Simulation summary

formula & space group & system & theory & remark & result & experiment \\
\hline
TiNi$_{2}$B & Fm$\bar{3}$m, cubic & - & SevenNet-0 (machine-learned potential) & - & mean atomic volume 10 A^3/atom & - \\
Mo$_{2}$IrCu & P4mm, tetragonal & - & WC & - & mean density of states in a window of roughly ±0.2 eV centred on E$_{F}$ 1.204 states/eV per atom; average Fermi velocity 2.229 10⁵ m/s & - \\
cubic BP & - & -3% biaxial strain parallel to (001) & r²SCAN & - & calculated E$_{g}$^dir 3.493 eV & BP (F-43m): smallest direct gap 4.25 eV (film, photo- and electroreflectance) \\
rock salt BaTe & - & -1% biaxial strain parallel to (001) & PBEsol & doubtful & electron effective mass m* 0.33 m₀ & - \\
cristobalite-type BAsO$_{4}$ & I$\bar{4}$, tetragonal & +1.5% biaxial strain parallel to (001) & PBE+D3(BJ) & - & mean atomic volume 12 A^3/atom & unstrained BAsO4 (I-4): volume 11.26 Å³/atom (diffraction) \\
HfSiC$_{2}$ & P3m1, trigonal & -0.8% strain applied along the [1$\bar{1}$00] axis & PBEsol & - & bulk modulus K 173 GPa & - \\
B$_{2}$PSb & P$\bar{4}$m2, tetragonal & - & rSCAN & - & electron effective mass m* 0.31 m₀ & - \\
In$_{3}$BN$_{4}$ & R$\bar{3}$m, rhombohedral & - & PBEsol & - & harmonic mean of the directional hole effective masses 0.558 m₀ & - \\